First-principles data

Q: What does DFT-PBEsol give for cubic ScF₃ (remark: without LO-TO splitting)?
A: The highest zone-center phonon is 456 cm⁻¹.
In the lab, it shows a highest zone-centre phonon of 520 cm⁻¹ (powder, infrared absorption band).

Task: estimate the PET-OMAD-S (machine-learned potential) result for Ir5InAl4 [P4/mmm] (remark: without LO-TO splitting).
Answer: highest zone-center phonon 417 cm⁻¹